{"compound": "orthorhombic Al₂CuTi", "space_group": "Pmn2₁", "method": "DFT (PBEsol)", "volumetric mass density [g/cm3]": 4.729, "mean nearest-neighbour (NN) spacing [Å]": 2.588, "lattice parameter along the a axis [Å]": 4.121, "b-axis length [Å]": 5.276, "cell parameter along the c axis [Å]": 5.342, "⟨dNN⟩ (Cu site, 12-fold coordination) [Å]": 2.745}
{"compound": "tetragonal O₂PbSr", "space_group": "P4/mmm", "method": "DFT (PBEsol)", "remark": "doubtful: the gap is so narrow that the bands may be crossed or inverted", "calculated energy band gap [eV]": 0.1}
{"compound": "hexagonal AlAs₃Ni₄", "space_group": "P-6m2", "system": "-0.5% uniaxial strain along [0001]", "method": "DFT (PBE)", "DOS within ~0.2 eV of EF [states/eV per atom]": 0.551}
{"compound": "tetragonal CaMnSi", "space_group": "P4/nmm", "system": "+1.5% uniaxial strain along [001]", "method": "PW91", "DOS within ~0.2 eV of EF [states/eV per atom]": 0.719, "near-EF spin polarization [%]": -11.97, "largest atomic spin magnetic moment [μ_B]": 2.097, "experimental value": "unstrained CaMnSi (P4/nmm): ordered moment = 3.27 μB (powder, for Mn, neutron diffraction)"}
{"compound": "tetragonal BaTiO3", "space_group": "P4mm", "method": "DFT (PBEsol)", "volume per atom [A^3/atom]": 13, "experimental value": "volume = 12.85 Å³/atom (diffraction)"}
{"compound": "tetragonal GeS₄SbSc", "space_group": "I-4m2", "method": "DFT (PBE)", "calculated smallest direct gap [eV]": 0.385}
{"compound": "cubic MoSb", "space_group": "Pm-3m", "method": "vdW-DF-cx", "DOS at the Fermi level [states/eV per atom]": 0.877, "average band velocity magnitude at EF [10⁵ m/s]": 4.888, "GH [GPa]": 94.65, "Young's modulus E in the Hill approximation [GPa]": 240.8, "elastic constant C11 [GPa]": 306.7, "elastic constant C12 [GPa]": 110.5}
{"compound": "monoclinic CoNiRu", "space_group": "C2/m", "system": "+1.5% uniaxial strain along [010]", "method": "MACE-MPA-0 (machine-learned potential)", "elastic strain energy [meV per atom]": 2.036, "σ_uniaxial (tensile > 0) [GPa]": 3.539}
{"compound": "tetragonal As₄In₅P", "space_group": "I-4m2", "method": "PET-MAD-S 1.6 (machine-learned potential)", "bulk modulus [GPa]": 57}
{"compound": "monoclinic CdO₇Si₂Sn", "space_group": "C2", "method": "PBE+D3(BJ)", "formation enthalpy [eV/atom]": -2.2}
{"compound": "tetragonal O₉RuSr₃Zr₂", "space_group": "P4/mmm", "method": "DFT (r2SCAN)", "net magnetization [μB per atom]": 0.1}
{"compound": "tetragonal FMnSbSr", "space_group": "P4/nmm", "system": "+1.5% uniaxial strain along [001]", "method": "DFT (PBEsol)", "mean strain normal to the load axis [%]": -0.487}
{"compound": "hexagonal Ag₂AlGaO₄", "space_group": "P-6m2", "system": "+0.8% biaxial strain in the (10-10) plane", "method": "DFT (PBE)", "elastic strain energy [meV per atom]": 1.468, "average in-plane stress (σxx + σyy)/2 (tensile > 0) [GPa]": 2.682}
{"compound": "tetragonal BGeLiO₄", "space_group": "I-4", "system": "+1.5% shear strain between [110] and [001]", "method": "HSE06@PBE", "calculated smallest direct gap [eV]": 6.705}
{"compound": "Ba2Sb2O5", "space_group": "P21/c", "system": "+2% biaxial strain in the (001) plane, other dimensions held", "method": "DFT (PBE)", "calculated energy band gap [eV]": 1.9}
{"compound": "rock-salt SrO", "space_group": "Fm-3m", "system": "at 5 GPa", "method": "DFT (PBE)", "remark": "without LO-TO splitting", "highest optical phonon frequency at Γ [1/cm]": 238, "experimental value": "SrO (Fm-3m) at ambient pressure: highest zone-centre phonon = 224.2 cm⁻¹ (TO mode)"}